DFT results

As measured, C30H15IN9 (P1) has a = 7.074, b = 7.817, c = 13.842 Å (single crystal, 293 K, single-crystal X-ray diffraction, on the paper's own axes). According to rVV10, C₃₀H₁₅IN₉ (P1) (at a pressure of 3 GPa) has a lattice constant a of 6.528 Å, a lattice constant b of 7.097 Å, a lattice constant c of 13.47 Å, a density of 1.858 g/cm³, a mean distance to the nearest neighbour of 1.186 Å and a shortest distance from I to its first shell of neighbours of 2.095 Å.
Experimentally, Sn (I41/amd) has a = 5.832, c = 3.181 Å (white tin, tetragonal) and a density of 7298 kg/m³ (white, 293 K). According to r2SCAN, white tin (Sn) has a lattice constant a of 5.861 Å, a lattice constant c of 3.216 Å, a density of 7.139 g/cm³, a mean distance to the nearest neighbour of 3.039 Å, a shortest distance from Sn to its first shell of neighbours of 3.039 Å and a longest distance from Sn to its first shell of neighbours of 3.216 Å.
At the r2SCAN level, Cs₂H₂SSe (P1̄) shows a lattice constant a of 7.403 Å, a lattice constant b of 7.413 Å, a lattice constant c of 7.957 Å, a density of 3.199 g/cm³, a mean distance to the nearest neighbour of 2.035 Å and a shortest distance from S to its first shell of neighbours of 1.343 Å.
At the r2SCAN level, Pb₃SSe₂ (P3̄m1) shows a lattice constant a of 4.321 Å, a lattice constant c of 10.58 Å, a density of 7.878 g/cm³, a mean distance to the nearest neighbour of 3.043 Å, a shortest distance from S to its first shell of neighbours of 3.006 Å and a longest distance from S to its first shell of neighbours of 3.006 Å.
At the r2SCAN level, TiW₂Al₅ (P4/mmm) shows a lattice constant a of 3.869 Å, a lattice constant c of 8.095 Å, a density of 7.543 g/cm³ and a mean distance to the nearest neighbour of 2.736 Å.
According to PBEsol, FeAg₂CuO₄ (P2/m) has a lattice constant a of 5.317 Å, a lattice constant b of 2.841 Å, a lattice constant c of 6.374 Å, a density of 7.227 g/cm³, a mean distance to the nearest neighbour of 1.940 Å and a β of the conventional cell of 107.7 °.
In experiments on TaTe2 (P-3m1), a = 3.7 Å (film, 1 layer, RHEED at room temperature). In experiments on TaTe2 (monoclinic, C2/m), the density is 9.4 g/cm³ (298 K). According to r2SCAN+rVV10, 1T-TaTe2 (P-3m1) has a lattice constant a of 3.708 Å, a lattice constant c of 6.941 Å, a density of 8.763 g/cm³ and a mean distance to the nearest neighbour of 2.795 Å.
At the r2SCAN level, MgHCl (P63/mmc) (+2.25% biaxial strain in the (11-20) plane) shows a lattice constant a of 4.421 Å, a lattice constant c of 7.246 Å, a density of 1.687 g/cm³, a mean distance to the nearest neighbour of 2.045 Å, a shortest distance from H to its first shell of neighbours of 1.812 Å and a longest distance from H to its first shell of neighbours of 1.812 Å.
At the PBEsol level, WIr₃Co₂ (C2/m) (under uniaxial strain of -1.5% in the [001] direction) shows a lattice constant a of 8.726 Å, a lattice constant b of 2.690 Å, a lattice constant c of 7.362 Å, a density of 18.49 g/cm³, a mean distance to the nearest neighbour of 2.603 Å and a shortest distance from Ir to its first shell of neighbours of 2.584 Å.
Measurements on C26H18N4Ni (Cmc21) find a = 20.428, b = 12.905, c = 6.973 Å (150 K, diffraction, on the paper's own axes). According to r2SCAN+rVV10, C26H18N4Ni (Cmc21) (at 4 GPa) has a lattice constant a of 19.91 Å, a lattice constant b of 12.33 Å, a lattice constant c of 6.201 Å, a density of 1.943 g/cm³, a mean distance to the nearest neighbour of 1.167 Å and a shortest distance from N to its first shell of neighbours of 1.319 Å.
According to r2SCAN, Mg₄Zn₃O₇ (R3̄m) (at a pressure of 8 GPa) has a lattice constant a of 2.953 Å, a lattice constant c of 50.58 Å, a density of 5.288 g/cm³, a mean distance to the nearest neighbour of 2.077 Å, a shortest distance from O to its first shell of neighbours of 2.063 Å and a longest distance from O to its first shell of neighbours of 2.112 Å.
At the r2SCAN level, Fr₂CuCl₅ (P4/mmm) (biaxially strained by +0.75% in the (001) plane) shows a lattice constant a of 7.356 Å, a lattice constant c of 5.128 Å, a density of 4.111 g/cm³, a mean distance to the nearest neighbour of 2.668 Å, a shortest distance from Cl to its first shell of neighbours of 2.289 Å and a longest distance from Cl to its first shell of neighbours of 2.564 Å.